Computed values

formula & space group & system & measured & method & remark & result \\
\hline
Cs2AgBiF6 & Fm-3m & - & - & r2SCAN meta-GGA & - & hole mass (harmonic mean over directions) 0.831 m_e \\
Hf$_2$CS$_2$ & I4/mmm & - & - & r2SCAN+D3(BJ) & - & energy of formation -1.09 eV/atom \\
cadmium metastannate (CdSnO$_3$) & R32 & - & CdSnO3 (perovskite structure, Pnma): longitudinal speed of sound 6.33 km/s (polycrystal), transverse speed of sound 3.38 km/s (polycrystal) & MACE-MPA-0 (machine-learned potential) & - & elastic constant C44 45.94 GPa; Poisson's ratio (Hill average) 0.346; longitudinal speed of sound in a polycrystal 5.389 km/s; transverse speed of sound in a polycrystal 2.612 km/s; elastic Debye temperature 368.2 K \\
hafnium disulfide (HfS$_2$) & - & freestanding sheet & - & HSE06 hybrid DFT & - & electron affinity 4.90 eV \\
Ca-Cu compound CaCu$_5$ & F$\bar{4}$3m & same cell size and shape as CaAu$_5$ & - & DFT (PBE) & doubtful: the k-mesh, or the interpolation on it, may be too coarse & density of states at the Fermi level 0.490 states/eV per atom \\
Sr$_5$Ni$_{14}$B$_{10}$ (strontium nickel boride) & Fmmm & - & - & DFT (PBE) & - & energy of formation -0.18 eV/atom \\
Ti-Pt-Zn compound Ti$_4$PtZn & C2/m & - & - & DFT-LDA & - & density of states within about 0.2 eV of the Fermi level 0.872 states/eV per atom \\
orthorhombic HfNbO4 & #65 & - & - & WC & - & density of states within about 0.2 eV of the Fermi level 0.471 states/eV per atom \\
fluorite-type PtAl2 & Fm-3m & -1% biaxial strain in the (001) plane & - & MEAM (force field) & - & energy relative to the unstrained cell -11.16 meV/atom; mean in-plane stress, positive in tension 9.217 GPa \\
B1 lanthanum antimonide & - & biaxial ε$_∥$ = +1%, (001) plane & - & r2SCAN meta-GGA & without LO-TO splitting & top optical phonon 121 cm-1 \\
KO$_3$Cl & Pnma & sheared by +2.25% between the [001] and [100] axes & unstrained KO3Cl (P21/m): band gap 8.0 eV (reflection and photoemission yield spectra) & r2SCAN meta-GGA & - & calculated band gap 6.14 eV \\
FeNiB2 & Amm2 & - & - & DFT (PBE) & - & net moment 0.29 μB/atom \\
K$_2$LiCr$_3$F$_{12}$ (potassium lithium chromium fluoride) & R$\bar{3}$m & - & - & PBE+U & - & calculated gap between filled and empty bands at the mesh's k-points, which can be wider than the band gap (0 if under 0.1 eV) 3.16 eV \\
CoAl$_2$CrO$_6$ (cobalt aluminum chromium oxide) & R3 & - & - & PBE+U & - & lattice constant a 4.882 Å; lattice constant c 13.27 Å \\
LaB$_2$ (lanthanum boride) & I4/mmm & - & - & r2SCAN meta-GGA & - & density of states within about 0.2 eV of the Fermi level 0.512 states/eV per atom; mean Fermi velocity 5.656 10⁵ m/s \\
epsilon-FeSi & P213 & - & - & DFT (PBE) & - & volume 11.1 Å³/atom \\
ordered Ga$_{0.5}$Al$_{0.5}$P$_{0.5}$As$_{0.5}$ & Pmm2 & - & - & DFT (PBEsol) & - & volume 21.5 Å³/atom \\
ordered GaP$_{0.375}$As$_{0.25}$Sb$_{0.375}$ & Pm & +2.4% (100) biaxial strain, out-of-plane dimension fixed & - & DFT (PBE) & - & energy relative to the unstrained cell 11.66 meV/atom; mean in-plane stress, positive in tension 3.099 GPa \\
Ti$_5$Cr$_2$N$_7$ (titanium chromium nitride) & C2/m & ordering with C2/m symmetry, 48% of pairs unlike & - & SevenNet-0 (machine-learned potential) & - & energy of formation -1.39 eV/atom \\
TiSi$_7$C$_8$ & P3m1 & biaxial ε$_∥$ = -4.5%, (0001) plane & - & GFN1-xTB (tight binding) & - & energy relative to the unstrained cell 71.11 meV/atom; mean in-plane stress, positive in tension -23.67 GPa \\
Mn-Au compound MnAu & Pm$\bar{3}$m & same cell size and shape as MnZn & unstrained MnAu (phase not stated): ordered moment 4.6 μB (for Mn, neutron diffraction) & r2SCAN meta-GGA & - & density of states within about 0.2 eV of the Fermi level 0.424 states/eV per atom; mean Fermi velocity 8.553 10⁵ m/s; spin polarisation near the Fermi level -40.17 %; largest spin moment on one atom 4.004 μB \\
Mn$_2$Ni$_4$HgGe (manganese nickel mercury germanide) & R$\bar{3}$m & - & - & DFT (PBE) & - & energy of formation -0.08 eV/atom \\
RuFe & R-3m & - & - & vdW-DF2 & not the ground state & net moment 1.06 μB/atom \\
tin monosulfide (SnS) & - & freestanding sheet, same cell size and shape as SnSe & - & DFT-LDA & without LO-TO splitting & top optical phonon 308 cm-1 \\